Simulation summary

With rev-vdW-DF2, we obtain for B$_2$NP in P-6m2 an average volume per atom of 13 Å³ per atom.
With PET-OMat-S (machine-learned potential), we obtain for CdCu in Fd-3m an average volume per atom of 16 Å³ per atom.
With PET-OMat-S (machine-learned potential), we obtain for Nb$_4$P$_5$Ta in C2/m an average volume per atom of 17 Å³ per atom.
Calculations on β-N$_4$Si$_3$ with PBEsol yield an average volume per atom of 11 Å³ per atom. In experiments on it, the volume is 10.42 Å³/atom (diffraction).
Calculations on Co$_2$GeNi$_2$Si$_3$ in Pm with GFN1-xTB (tight binding) yield an average volume per atom of 13 Å³ per atom.
With PBE, we obtain for MoN$_2$Nb in Pmm2 (-2.4% biaxial strain in the (001) plane) an average volume per atom of 10 Å³ per atom.
Calculations on GeHgMgO$_3$ in Pmm2 (at 12 GPa) with AM05 yield an average volume per atom of 11 Å³ per atom.
With PBEsol, we obtain for C$_2$Ni$_6$ScTe$_2$ in Pm (+1.2% biaxial strain in the (100) plane) an average volume per atom of 15 Å³ per atom.
Calculations on hexagonal graphite (C) (+2% biaxial strain in the (0001) plane) with LDA yield an average volume per atom of 9 Å³ per atom. Measurements on unstrained C (P63/mmc) find a volume of 8.82 Å³/atom (diffraction).
Calculations on L12-ordered Au$_3$Cu with PBEsol yield an average volume per atom of 16 Å³ per atom. In experiments on it, the volume is 15.58 Å³/atom (diffraction).
With MACE-MPA-0 (machine-learned potential), we obtain for thiospinel CuS$_4$Ti$_2$ in Fd-3m (-1% biaxial strain in the (001) plane) an average volume per atom of 18 Å³ per atom. When unstrained CuS4Ti2 (Fd-3m) is measured, the volume is 17.89 Å³/atom (293 K, diffraction).
With PBE, we obtain for Bi$_3$Ni$_4$Sb in P-6m2 an average volume per atom of 20 Å³ per atom.
Calculations on MoTaSi2 in Pmm2 (at 2.5 GPa) with r2SCAN yield an average volume per atom of 15 Å³ per atom.
With PET-MAD-S 1.6 (machine-learned potential), we obtain for GaInO$_6$Sc$_2$ in P-3m1 (+1.5% uniaxial strain along [11-20]) an average volume per atom of 12 Å³ per atom.
Calculations on CdMgSSe in P3m1 (+1% biaxial strain in the (11-20) plane) with PBE yield an average volume per atom of 27 Å³ per atom.
Calculations on Mo$_4$TaTiW$_2$ in P4/mmm (+2.25% biaxial strain in the (001) plane) with PBEsol yield an average volume per atom of 16 Å³ per atom.